Simulation summary

| compound | symmetry | case | experiment | theory | remark | result |
|---|---|---|---|---|---|---|
| HfZr4O10 | R-3m | at 15 GPa | - | r²SCAN+D3(BJ)-ATM | - | harmonic average of the effective mass of holes over crystal directions 0.711 m_e |
| potassium hexaiodorhenate(IV) | Fm3̄m | - | - | DFT-r2SCAN | doubtful: it includes the strain energy of another functional's geometry | formation enthalpy -0.95 eV/atom |
| Ge₄SnS₃Te₂ | I4mm | - | - | SevenNet-l3i5 (machine-learned potential) | - | formation enthalpy -0.17 eV/atom |
| ordered Sc₀.₈Al₀.₂N | R3̄m | (0001) plane strained biaxially by +3% | - | DFT-PBE | - | strain energy per atom 27.73 meV/atom; mean in-plane stress σ_∥ (positive = tensile) 13.12 GPa |
| ZrGe2 | Cmcm | +1.2% uniaxial strain along [100] | unstrained ZrGe2 (oC12 (ZrSi2), Cmcm): band gap 0 eV (a metal, no gap) | DFT-PBE | - | calculated band-gap energy 0.00 eV |
| selenium(IV) oxide | Pmc2₁ | (001) plane strained biaxially by -1% | - | HSE06@PBE | - | calculated band-gap energy 5.09 eV |
| ZnHgSeTe | Pmm2 | - | - | DFT-r2SCAN | - | average volume per atom 28.9 Å^3/atom |
| boron nitride | P6₃/mmc | - | BN (hexagonal (layered), P63/mmc): smallest direct gap 6.42 eV (film, 300 K, photocurrent excitation spectroscopy) | r²SCAN+rVV10 | - | calculated direct gap E_g,dir 4.225 eV |